| Crystal | Symmetry | System | Functional | Remark | Result | measured |
|---|---|---|---|---|---|---|
| tetragonal ordered ZnSe0.5Te0.25S0.25 | I-42m | (100) surface, film 14.2 angstroms in thickness | PBEsol | - | electron affinity 4.13 eV | - |
| monoclinic InSe | C2/m | sheet, 1 layer | HSE06@PBE | - | calculated band gap 2.41 eV | InSe (rhombohedral gamma, R3m): band gap 1.34 eV (few layers, 12 nm, photoluminescence) |
| Ta2WMo2 | Cm | - | PET-OMat-S (machine-learned potential) | - | bulk modulus 234 GPa | - |
| orthorhombic Ta4HfNbC6 | Cmmm | - | LDA | doubtful | density of states within about 0.4 eV of the Fermi level 0.313 states/eV per atom | - |